| compound | space group | case | method | remark | result | measured |
|---|---|---|---|---|---|---|
| tetragonal AgSr$_2$CBr | P4/mmm | - | PBEsol | doubtful: it includes the strain energy of another functional's geometry | formation energy from the elements -0.42 eV per atom | - |
| rhombohedral HgZnSSe | R3m | - | PET-MAD-S 1.6 (machine-learned potential) | - | single-crystal elastic constant C44 18.56 GPa; Poisson's ratio (Hill) 0.342; longitudinal wave velocity of the polycrystalline aggregate 3.622 km/s; transverse elastic wave velocity in the polycrystal 1.776 km/s; Debye temperature Θ$_D$ from the average sound velocity 204.9 K | - |
| Ge11Si | P3m1 | - | GFN1-xTB (tight binding) | - | Voigt–Reuss–Hill shear modulus 33.73 GPa; isotropic Young's modulus in the Voigt–Reuss–Hill (VRH) scheme 87.22 GPa; single-crystal elastic constant C11 120.9 GPa; single-crystal elastic constant C12 50.82 GPa; single-crystal elastic constant C13 39.17 GPa; single-crystal elastic constant C33 131.4 GPa | - |
| cubic Mn$_{21}$B$_6$Sn$_2$ | Fm-3m | - | PBE | - | lattice constant a 10.70 Å | - |
| BaAl2ZrO6 | Imm2 | - | HSE06@PBE | - | computed VBM–CBM gap 5.25 eV | - |
| monoclinic TaW$_7$ | C2/m | biaxially strained by -2.25% in the (001) plane | PBEsol | - | DOS within ~0.2 eV of E$_F$ 0.395 states/eV per atom; total energy per atom referenced to zero strain 27.37 meV/atom; mean in-plane stress (negative in compression) -12.20 GPa | - |
| tetragonal Pb$_2$Rh | I4/mcm | - | r2SCAN | - | theoretical density 12.88 g/cm³; average nearest-neighbor distance 2.912 Å; lattice constant a 6.736 Å; unit cell dimension c 5.882 Å; average distance from the Pb site to its 15 nearest neighbors 3.366 Å | a = 6.65, c = 5.85 Å (CuAl2 type (C16)) |
| trigonal Pb$_2$BeS$_2$Se | P3m1 | - | PBEsol | without LO-TO splitting | top zone-centre optical mode 371 1/cm | - |
| trigonal MoVS$_2$Te$_2$ | P3m1 | under uniaxial strain of +0.75% in the [1-100] direction | PBE+D3(BJ) | - | computed VBM–CBM gap 0.00 eV | - |
| FeCo2Ni | P4/mmm | - | PBEsol | without LO-TO splitting | top zone-centre optical mode 289 1/cm | - |
| monoclinic CaNi$_2$SiO$_6$ | Cc | - | PBE+U | - | formation energy from the elements -2.10 eV per atom | - |
| tetragonal Sr$_6$PbSnO$_2$ | P4/mmm | - | LDA | - | B$_0$ 54 GPa | - |
| orthorhombic Ga$_2$Al$_3$Sb$_5$ | Imm2 | biaxially strained by -0.75% in the (100) plane | r2SCAN | - | harmonic mean of the directional hole effective masses 0.157 m0; total energy per atom referenced to zero strain 1.288 meV/atom; mean in-plane stress (negative in compression) -0.908 GPa | - |
| tetragonal GeGa$_2$S$_4$ | I-4m2 | - | PBE | - | computed VBM–CBM gap 0.00 eV | - |
| orthorhombic KNaFe$_4$As$_4$ | Cmmm | collinear AFM, moments changing sign from one (001) plane to the next | r2SCAN+rVV10 | - | magnetic moment 0.05 μB/atom | - |
| cubic LuYOsZn | F-43m | - | r2SCAN | - | formation energy from the elements -0.35 eV per atom | - |
| ZrTi2GeO8 | Cm | +1.5% shear strain between [100] and [010] | PET-OMat-S (machine-learned potential) | - | total energy per atom referenced to zero strain 0.242 meV/atom; shear stress τ 0.435 GPa | - |
| hexagonal MgCd$_3$ | P-6m2 | - | PET-OMat-S (machine-learned potential) | - | single-crystal elastic constant C44 7.78 GPa; Poisson's ratio (Hill) 0.409; longitudinal wave velocity of the polycrystalline aggregate 2.660 km/s; transverse elastic wave velocity in the polycrystal 1.042 km/s; Debye temperature Θ$_D$ from the average sound velocity 124.9 K | - |
| rhombohedral Li$_2$TaNbS$_6$ | R3 | - | SevenNet-0 (machine-learned potential) | - | Voigt–Reuss–Hill shear modulus 8.06 GPa; isotropic Young's modulus in the Voigt–Reuss–Hill (VRH) scheme 20.25 GPa; single-crystal elastic constant C11 41.36 GPa; single-crystal elastic constant C12 11.22 GPa; single-crystal elastic constant C13 -0.06 GPa; single-crystal elastic constant C33 26.05 GPa | - |
| triclinic FeNi$_7$Ge$_4$O$_{16}$ | P-1 | - | PBE+U | - | average volume per atom 11.1 Å3/atom | - |
| rock-salt NaBr | Fm-3m | -3.6% biaxial strain in the (001) plane | AM05 | - | static dielectric constant ε$_0$ 6.9 | unstrained NaBr (Fm-3m): static permittivity 6.4 |
| cubic Ni$_8$CN | Fm-3m | - | LDA | doubtful: it includes the strain energy of another functional's geometry | formation energy from the elements 0.11 eV per atom | - |
| ZrNb2N3 | P-3m1 | - | PBEsol | doubtful: it includes the strain energy of another functional's geometry | formation energy from the elements -1.64 eV per atom | - |
| trigonal GaBNP | P3m1 | - | PBE+D4 | - | frequency of the lowest Γ-point optical mode (negative values denote imaginary frequencies) 179.4 1/cm | - |
| rock-salt SnS | Fm-3m | - | MACE-MPA-0 (machine-learned potential) | - | average volume per atom 25.1 Å3/atom | volume 24.39 Å³/atom (diffraction) |
| trigonal CsCu$_3$S$_2$ | P-3m1 | - | PBE | - | CBM effective mass 0.48 m0 | - |
| tetragonal Ba$_2$ZrSnO$_6$ | P4/mmm | - | PBE | - | formation energy from the elements -2.74 eV per atom | - |
| orthorhombic MnFe$_2$PtPd$_8$ | Pmm2 | - | LDA | - | DOS within ~0.4 eV of E$_F$ 1.012 states/eV per atom; DOS spin polarization near E$_F$ -26.59 %; largest local magnetic moment (spin contribution) 3.696 μ_B | - |
| monoclinic Co$_3$Pt$_2$Si$_{10}$ | C2/m | - | MACE-MPA-0 (machine-learned potential) | - | frequency of the lowest Γ-point optical mode (negative values denote imaginary frequencies) 39.50 1/cm | - |
| cubic CoPt | Pm-3m | in the CoTi lattice | SCAN | - | DOS within ~0.2 eV of E$_F$ 2.199 states/eV per atom; avg. Fermi velocity v$_F$ 1.800 10⁵ m/s; DOS spin polarization near E$_F$ -93.15 %; largest local magnetic moment (spin contribution) 2.161 μ_B | CoPt (P4/mmm): ordered moment 1.7 μB (for Co, on a powder) |
| rhombohedral MgGePBi | R3m | in the MgGePSb lattice | vdW-DF-cx | doubtful | avg. Fermi velocity v$_F$ 3.624 10⁵ m/s | - |
| cubic ruthenium monosilicide | Fm-3m | under an applied pressure of 4.5 GPa | r2SCAN | - | average volume per atom 14.0 Å3/atom | - |